* MgGa2Se4 (space group I-42m), constrained to the MgAl2Se4 lattice: WC computed E_g (direct) 1.112 eV; vs measured: unstrained MgGa2Se4 (defect chalcopyrite-like, tetragonal, I-4): band gap = 2.96 eV (powder, 300 K, UV-Vis-NIR diffuse reflectance)
* half-Heusler TaPtGa: MS2 electron band mass 0.19 m_e
* InRuAs (space group P-62m): LDA computed band gap 0.00 eV
* Ca3Mg2Cu2As4 (space group P-3m1): LDA+SOC (remark: without LO-TO splitting) ω_max(Γ) 311 cm-1
* MgAl2SnO6 (space group R3), +1.5% biaxial strain in the (0001) plane, other dimensions held: r2SCAN static relative permittivity 11.5
* Ca4AsSbO (space group I4mm): HLE16 hole effective mass (harmonic mean over directions) 0.419 m_e
* La2S2Se (space group Immm): r2SCAN electron band mass 0.74 m_e
* ordered In0.5Ga0.5S0.5Se0.5 (space group P63mc): MACE-MPA-0+D3(BJ) (machine-learned potential) wavenumber of the lowest-lying optical phonon at the Brillouin zone centre (negative if imaginary) 20.21 cm-1
* Ba2BiNbO6 (space group C2/m), under uniaxial strain of +0.8% in the [001] direction: r2SCAN energy relative to the unstrained structure 0.522 meV per atom, uniaxial tensile stress (negative in compression) 1.331 GPa
* alpha-Ta2C (space group P-3m1), +1.6% biaxial strain in the (11-20) plane, other dimensions held: LDA density of states N(E) averaged over approximately E_F ± 0.2 eV 0.246 states/eV per atom, energy relative to the unstrained structure 13.93 meV per atom, average in-plane normal stress (+ tensile, − compressive) 9.994 GPa
* ordered Mg0.25Cd0.25Zn0.5S (space group P-42m), under biaxial strain of -1% in the (001) plane: HSE06 computed E_g (direct) 3.150 eV, energy relative to the unstrained structure 0.993 meV per atom, average in-plane normal stress (+ tensile, − compressive) -0.733 GPa
* ordered MgGe0.5Si0.5Sb2 (space group I-4): PET-OMat-S (machine-learned potential) compression modulus 40 GPa
* LaPtAl4Ge2 (space group R-3m): optPBE-vdW E_form -0.72 eV per atom
* CaSnSe2 (space group R-3m): r2SCAN E_form -1.32 eV per atom
* IrAg7 (space group Fm-3m), under biaxial strain of -1.5% in the (001) plane: r2SCAN wavenumber of the lowest-lying optical phonon at the Brillouin zone centre (negative if imaginary) 70.37 cm-1
* LaCoNiAs2 (space group F222): MACE-MPA-0 (machine-learned potential) volume per atom 17.3 Å3/atom
* ordered GeS0.5Se1.5 (space group C2): r2SCAN+D3(BJ)-ATM E_form -0.34 eV per atom
* In3B2AsSb4 (space group R3m): vdW-DF3-opt1 density of states N(E) averaged over approximately E_F ± 0.2 eV 0.126 states/eV per atom
* BaCo2Sn2 (space group I4/mmm): LDA+SOC density of states N(E) averaged over approximately E_F ± 0.2 eV 0.845 states/eV per atom, maximum spin magnetic moment on a single atom 0.397 μ_B, maximum absolute m_orb over all atomic sites 0.032 μ_B
* K2NiF4-type Rb2MgF4 (space group I4/mmm), +3% uniaxial strain along [100], other dimensions held: r2SCAN wavenumber of the lowest-lying optical phonon at the Brillouin zone centre (negative if imaginary) 80.02 cm-1
* SrZnOTe (space group P63mc): PBEsol wavenumber of the lowest-lying optical phonon at the Brillouin zone centre (negative if imaginary) 37.45 cm-1, one-third of the trace of the high-frequency dielectric tensor 6.283, average lattice thermal conductivity at 300 K 4.192 W/(m·K), 300 K lattice thermal conductivity (LTC) transverse to the c axis 5.330 W/(m·K), lattice thermal conductivity κ_L along c at 300 K 1.915 W/(m·K), direction-averaged lattice contribution to the thermal conductivity at 300 K with every element isotopically pure 4.257 W/(m·K)
* InAl2N3 (space group Imm2), +0.5% biaxial strain in the (010) plane: GAM energy relative to the unstrained structure 0.561 meV per atom, average in-plane normal stress (+ tensile, − compressive) 1.708 GPa
* Ta2Nb4Mo3W3 (space group I4/mmm): PET-OMAD-S (machine-learned potential) volume per atom 16.4 Å3/atom
* ScGaAl2N4 (space group Cmmm), +2% biaxial strain in the (100) plane: HSE06 computed E_g (direct) 3.576 eV
* Sc2Se (space group P4/nmm): HSE03 density of states N(E) averaged over approximately E_F ± 0.2 eV 0.583 states/eV per atom
* ordered Mg0.5Hg0.5Se0.75Te0.25 (space group R3m), +2% biaxial (11-20) strain at constant perpendicular cell length: MACE-MPA-0 (machine-learned potential) (remark: without LO-TO splitting) ω_max(Γ) 275 cm-1
* MgZn2O3 (space group Imm2): DD-r2SCANH computed band gap 4.14 eV; vs measured: MgZn2O3 (alloy, P63mc): band gap = 3.99 eV (film, optical transmission)
* ordered YSc0.5In0.5N2 (space group Cmmm), at 2.5 GPa: r2SCAN unit cell dimension a 6.671 Å, b-axis lattice constant 9.483 Å, c 3.358 Å, D_calc 6.154 g/cm3, average nearest-neighbor distance ⟨d_NN⟩ 2.326 Å, min. Y–1NN distance 2.369 Å
* ordered Ga0.2Sc0.8N (space group I-4): PBEsol compression modulus 153 GPa
* Pt5Sn (space group C2/m): PBEsol compression modulus 247 GPa
* double perovskite Sr2AlNbO6, under biaxial strain of +1% in the (111) plane: HSE06 volume per atom 11.9 Å3/atom
* full-Heusler Co2MnGa, under uniaxial strain of +0.8% in the [110] direction: r2SCAN volume per atom 11.5 Å3/atom